{"compound": "Ta-W-Mo compound TaW4Mo5", "space_group": "#123", "method": "PET-MAD-S 1.6 (machine-learned potential)", "B0 [GPa]": 212}
{"compound": "chalcopyrite zinc silicon phosphide", "space_group": "#122", "method": "DFT (LDA)", "B0 [GPa]": 98, "experimental value": "bulk modulus = 97.5 GPa (powder)"}
{"compound": "InAl2Ga2P3As2", "space_group": "#8", "method": "PET-MAD-S 1.6 (machine-learned potential)", "B0 [GPa]": 70}
{"compound": "CdSiPAs", "space_group": "#9", "method": "DFT-PBEsol", "B0 [GPa]": 75}
{"compound": "Ti-Cu-Al compound Ti2CuAl3", "space_group": "#194", "method": "PET-OMat-S (machine-learned potential)", "B0 [GPa]": 117}
{"compound": "Zr4Pd3PtIn8", "space_group": "I4/mmm", "method": "DFT-PBEsol", "B0 [GPa]": 120}
{"compound": "K2TeIBr3", "space_group": "Fmm2", "method": "DFT-PBEsol", "B0 [GPa]": 11}